ZnMg$_5$Se$_4$Te$_2$ (space group P3m1, #156) / HSE / computed band gap: 1.77 eV
UCoGe (space group P63/mmc) / LDA / computed band gap: 0.00 eV; vs measured: UCoGe (Pnma): band gap 0 eV (a metal, no gap)
PF$_3$ (space group Ama2, #40), biaxial ε$_∥$ = -1.5%, (100) plane / r²SCAN+D3(BJ) / computed band gap: 6.15 eV
Ta$_2$Ru (space group C2/m, #12), uniaxial [100] strain of +1.2% / GGA-PBEsol / computed band gap: 0.00 eV
KNiCl$_3$ (space group Pm-3m, #221), constrained to the KHgCl$_3$ lattice / PBEsol+SOC / computed band gap: 0.00 eV
TiIrGe (space group P-62m, #189) / HSE / computed band gap: 0.00 eV; vs measured: TiIrGe (Pnma): band gap 0 eV (a metal, no gap)
V2CrB6 (space group P6/mmm) / TM / computed band gap: 0.00 eV
WTeO6 (space group P6/mmm) / PBE0@PBE / computed band gap: 2.57 eV
PbHfS$_3$ (space group R3c, #161) / r²SCAN / computed band gap: 1.50 eV
cubic SrSnO$_3$ (space group Pm-3m, #221), biaxial ε$_∥$ = -1.5%, (111) plane / HSE / computed band gap: 3.40 eV; vs measured: unstrained SrSnO3 (Pnma): band gap 3.9 eV (powder, 295 K, UV-Vis-NIR reflectance)
GaAl$_4$N$_2$P$_3$ (space group I-4m2, #119), uniaxial [001] strain of +1% / PBE0 / computed band gap: 1.21 eV
CO$_2$ (space group P4$_2$/mnm, #136) / DD-r²SCANH / computed band gap: 11.95 eV
BaCuSO (space group Pmmm) / HSE / computed band gap: 0.00 eV
MnSb$_2$O$_6$ (space group P-31m, #162) / PBEsol+DMFT / computed band gap: 2.53 eV; vs measured: MnSb2O6 (P321): band gap 1.78 eV (nanostructure, photoacoustic spectroscopy)
antiperovskite FeCo$_3$N, uniaxial [110] strain of +2.4% / HSE / computed band gap: 0.00 eV
NaTaO3 (space group Fd-3m) / HSE06@PBE / computed band gap: 4.26 eV; vs measured: NaTaO3 (perovskite, Pnma): band gap 4.0 eV (powder, diffuse reflectance)